Q: What does evGW0 from r2SCAN give for LiH7S4O16 [P-1, no. 2]?
A: The Eg^dir (evGW₀) is 10.68 eV.

Q: What does evGW0 from PBE give for orthorhombic Ca2Si?
A: The Eg^dir (evGW₀) is 0.91 eV.
In the lab, it shows a band gap of 0.9 eV (298 K).

Task: estimate the evGW0 from PBE result for TlIO3 [R3m, no. 160].
Answer: Eg^dir (evGW₀) 4.31 eV

Task: estimate the evGW0 from r2SCAN result for barite-type BaSeO4.
Answer: Eg^dir (evGW₀) 7.95 eV

Task: estimate the evGW0 from PBE result for Rb2LiAlF6 [Fm-3m, no. 225].
Answer: Eg^dir (evGW₀) 13.03 eV

Q: What does evGW0 from PBE give for Na2MoO4 [Fd-3m]?
A: The Eg^dir (evGW₀) is 7.73 eV.
Experiment gives Na2MoO4 (Fd-3m) an optical gap of 4.57 eV (absorption edge from [F(R)hv]^2 plot, UV-Vis diffuse reflectance).

Q: What does evGW0 from PBE give for Li2ZnSiO4 [Pmn21]?
A: The Eg^dir (evGW₀) is 7.33 eV.

Q: What does evGW0 from r2SCAN give for LiSi2N3 [Cmc21]?
A: The Eg^dir (evGW₀) is 8.09 eV.

Task: estimate the evGW0 from PBE result for ordered KCd0.5Zn0.5P [Ibam, no. 72].
Answer: Eg^dir (evGW₀) 1.58 eV

Task: estimate the evGW0 from r2SCAN result for K2P3 [Fddd, no. 70].
Answer: Eg^dir (evGW₀) 2.51 eV

Q: What does evGW0 from PBE give for IrTeBr [P6_3mc, no. 186]?
A: The Eg^dir (evGW₀) is 2.14 eV.

Task: estimate the evGW0 from PBE result for SiPN3 [P2_1, no. 4].
Answer: Eg^dir (evGW₀) 6.86 eV

Q: What does evGW0 from r2SCAN give for Ca2Al2O5 [Ima2]?
A: The Eg^dir (evGW₀) is 6.70 eV.

Task: estimate the evGW0 from PBE result for ordered K0.4Na0.6CdOF [P4mm, no. 99].
Answer: Eg^dir (evGW₀) 2.43 eV

Task: estimate the evGW0 from r2SCAN result for TiGe2O6 [Pnnm, no. 58].
Answer: Eg^dir (evGW₀) 3.93 eV

Task: estimate the evGW0 from PBE result for cubic BAs [F-43m].
Answer: Eg^dir (evGW₀) 4.27 eV
Experiment gives it a smallest direct gap of 4.12 eV (298 K, ellipsometry).

Q: What does evGW0 from PBE give for Ca2BrClF2 [P4mm, no. 99]?
A: The Eg^dir (evGW₀) is 8.80 eV.

Task: estimate the evGW0 from r2SCAN result for tetragonal scheelite BiVO4 [I4_1/a, no. 88].
Answer: Eg^dir (evGW₀) 3.88 eV

Q: What does evGW0 from PBE give for vacancy-ordered double perovskite Rb2SnBr6?
A: The Eg^dir (evGW₀) is 3.51 eV.

Q: What does evGW0 from r2SCAN give for BeP2O6 [P4_32_12, no. 96]?
A: The Eg^dir (evGW₀) is 10.27 eV.

Q: What does evGW0 from PBE give for Li2GeO3 [C2/m]?
A: The Eg^dir (evGW₀) is 7.72 eV.
Measurements on Li2GeO3 (Cmc21) find an optical gap of 6.0 eV.

Q: What does evGW0 from r2SCAN give for RbSrCaCl5 [Ima2]?
A: The Eg^dir (evGW₀) is 9.14 eV.

Task: estimate the evGW0 from r2SCAN result for Li4Ca2MgSi2N6 [C2/m, no. 12].
Answer: Eg^dir (evGW₀) 5.71 eV

Task: estimate the evGW0 from PBE result for RhTeCl [C2/m, no. 12].
Answer: Eg^dir (evGW₀) 1.42 eV
Experiment gives RhTeCl (C2/m) a band gap of 0.7 eV (295 K, transmission EELS excitation onset).